{"compound": "CdAg2Li", "space_group": "#225", "system": "(110) slab, 7.0 Å thick", "method": "PBE+D3", "remark": "doubtful: it includes the strain energy of another functional's geometry", "surface energy [J/m2]": 1.20}
{"compound": "Cd2Pb3Te5", "space_group": "#12", "method": "LDA (VWN)", "calculated gap between filled and empty levels [eV]": 0.000}
{"compound": "Zr2Hf3C2N3", "space_group": "#8", "system": "neutral hafnium vacancy (site 1 of 3), 30 atoms per supercell, pure elements as reference", "method": "DFT-r2SCAN", "remark": "doubtful: it includes the strain energy of another functional's geometry", "formation energy [eV]": 5.03}
{"compound": "Sn2Pb3Ge5", "space_group": "C2", "method": "MACE-MPA-0 (machine-learned potential)", "shear modulus (Hill average) [GPa]": 14.07, "Young's modulus (Hill average) [GPa]": 37.16, "highest zone-centre vibration of the computed cell [cm⁻¹]": 175.4}
{"compound": "Hg2Cd3Se2Te3", "space_group": "#160", "method": "DFT-PBEsol", "shear modulus (Hill average) [GPa]": 13.78, "Young's modulus (Hill average) [GPa]": 37.48, "elastic constant C11 [GPa]": 67.75, "elastic constant C12 [GPa]": 36.15, "elastic constant C13 [GPa]": 30.88}
{"compound": "ScGaO3", "space_group": "R3c", "method": "DFT-PBEsol", "volume [Å³/atom]": 10.6}
{"compound": "Ni3Pt5CoFe3", "space_group": "#10", "system": "neutral nickel vacancy (next to 1 Co, 4 Fe and 7 Pt), 24-atom simulation cell", "method": "DFT-PBE", "density of states within about 0.4 eV of the Fermi level [states/eV per atom]": 0.867, "spin polarisation near the Fermi level [%]": -44.62, "net spin moment of the cell [μB]": 29.63, "largest spin moment on one atom [μB]": 3.192}
{"compound": "TaBiTe4", "space_group": "#31", "system": "(100) slab, 7.8 Å thick", "method": "DFT-PBEsol", "calculated band gap [eV]": 0.49}
{"compound": "GeSi2N4", "space_group": "#11", "system": "neutral hydrogen in an interstitial position, 28-atom simulation cell", "method": "DFT (LDA)", "remark": "doubtful: the moment doesn't fit the electron count, so bands are partly filled on this k-mesh", "net spin moment of the cell [μB]": 0.664, "largest spin moment on one atom [μB]": 0.224}
{"compound": "WVCN", "space_group": "#160", "system": "(11-20) slab, 6.1 Å thick", "method": "PET-MAD-S 1.6 (machine-learned potential)", "surface energy [J/m2]": 2.29}
{"compound": "MgZn2O3", "space_group": "Cm", "system": "Ga substituting for Zn (site 3 of 4), 8.33% Ga", "method": "DFT-PBE", "calculated widest gap near the Fermi level [eV]": 1.328, "calculated gap between filled and empty levels [eV]": 0.000, "experiment": "MgZn2O3 (alloy, P63mc): band gap 3.99 eV (film, optical transmission)"}
{"compound": "V2CB", "space_group": "#123", "method": "DFT-PBE", "density of states within about 0.2 eV of the Fermi level [states/eV per atom]": 0.465, "mean Fermi velocity [10⁵ m/s]": 3.675}
{"compound": "GaInLi3", "system": "slab model of the (11-20) surface, slab thickness of about 9 Å", "method": "DFT-r2SCAN", "density of states within about 0.2 eV of the Fermi level [states/eV per atom]": 0.277}
{"compound": "SnAu2Te3", "space_group": "#44", "system": "(100) slab, 9.1 Å thick", "method": "DFT-PBEsol", "density of states within about 0.2 eV of the Fermi level [states/eV per atom]": 0.566}
{"compound": "Na2Se2S", "space_group": "#36", "method": "PET-OMat-S+D3(BJ) (machine-learned potential)", "volume [Å³/atom]": 22.8}
{"compound": "Li4NH", "space_group": "#88", "method": "PET-MAD-S 1.6 (machine-learned potential)", "volume [Å³/atom]": 9.6, "experiment": "volume 9.79 Å³/atom (293 K, diffraction)"}
{"compound": "trigonal Ti2C", "space_group": "#166", "method": "PET-MAD-S 1.6 (machine-learned potential)", "formation energy [eV/atom]": -0.79}
{"compound": "tetragonal ZrO2", "system": "(100) slab, 7.2 Å thick", "method": "DFT-r2SCAN", "electron affinity [eV]": 2.19, "experiment": "ZrO2 (phase not stated): electron affinity 2.4 eV"}
{"compound": "Ba2AlTaO6", "space_group": "P4/mmm", "system": "Zn substituting for Al, 1 in 4", "method": "DFT-PBEsol", "net spin moment of the cell [μB]": 0.999, "largest spin moment on one atom [μB]": 0.133}
{"compound": "AlIn4P5", "space_group": "#44", "system": "(100) slab, 4.1 Å thick", "method": "PET-OMAD-S (machine-learned potential)", "surface energy [J/m2]": 0.64}
{"compound": "CuBr2", "space_group": "#12", "method": "PBE+D3(BJ)", "lattice constant a [Å]": 7.177, "lattice constant b [Å]": 3.478, "lattice constant c [Å]": 6.735, "density [g/cm³]": 5.038, "mean distance to the nearest neighbour [Å]": 2.417, "β of the conventional cell [°]": 118.9, "experiment": "a = 7.21, b = 3.47, c = 7.05 Å (on the paper's own axes), density 4.77 g/cm³ (monoclinic, 298 K)"}
{"compound": "InScYN3", "space_group": "#44", "system": "germanium at the indium position, 1-in-5 replacement", "method": "PET-OMat-S (machine-learned potential)", "substitution energy [eV]": 0.68}
{"compound": "Si2CGe", "space_group": "#160", "system": "vanadium at the silicon position (3-fold site), 1-in-14 replacement", "method": "DFT-PBE", "density of states within about 0.4 eV of the Fermi level [states/eV per atom]": 0.267, "spin polarisation near the Fermi level [%]": 28.52, "net spin moment of the cell [μB]": 2.574, "largest spin moment on one atom [μB]": 1.887}
{"compound": "Al2Ga3AsSb4", "space_group": "#44", "method": "PET-OMAD-S (machine-learned potential)", "elastic Debye temperature [K]": 261.2}